{"compound": "IrSn₂", "space_group": "Fm3̄m, #225", "method": "MACE-MPA-0 (machine-learned potential)", "volume [Å3/atom]": 21.8, "experimental value": "volume = 21.22 Å³/atom (diffraction)"}
{"compound": "ordered Zr₀.₅Ti₀.₅Ge₀.₅Si₁.₅", "space_group": "C2, #5", "method": "r²SCAN", "volume [Å3/atom]": 15.8}
{"compound": "InGaAsN", "space_group": "I2₁2₁2₁, #24", "method": "PET-OMAD-S (machine-learned potential)", "volume [Å3/atom]": 18.4}
{"compound": "tetragonal perovskite SrZrO₃", "method": "rigid-ion Morse (force field)", "volume [Å3/atom]": 14.1, "experimental value": "SrZrO3 (Pnma): volume = 13.79 Å³/atom (diffraction)"}
{"compound": "rock-salt TiC", "method": "PET-OMat-S (machine-learned potential)", "volume [Å3/atom]": 10.2, "experimental value": "volume = 10.13 Å³/atom (diffraction)"}
{"compound": "ordered SnSe₀.₅S₁.₅", "space_group": "R3̄m, #166", "method": "GGA-PBE", "volume [Å3/atom]": 25.3}
{"compound": "CoGa3", "space_group": "P42/mnm", "method": "MACE-MPA-0 (machine-learned potential)", "volume [Å3/atom]": 15.7, "experimental value": "volume = 15.60 Å³/atom (diffraction)"}
{"compound": "Cs₂TaCl₆", "space_group": "I4/mmm, #139", "method": "PET-OMat-S (machine-learned potential)", "volume [Å3/atom]": 33.4, "experimental value": "Cs2TaCl6 (Fm-3m): volume = 30.10 Å³/atom (200 K, diffraction)"}
{"compound": "ordered Al₀.₅In₀.₅GaZnO₄", "space_group": "C2/m, #12", "method": "r2SCAN+D4", "volume [Å3/atom]": 10.6}
{"compound": "Ga2SeS", "space_group": "P3m1", "method": "PBE+D3(BJ)", "volume [Å3/atom]": 23.1}
{"compound": "TaWMo", "space_group": "P3m1, #156", "method": "GGA-PBE", "volume [Å3/atom]": 16.6}
{"compound": "ordered Al₀.₁₂₅In₀.₃₇₅Ga₀.₅As", "space_group": "R3m, #160", "method": "GGA-PBEsol", "volume [Å3/atom]": 24.8}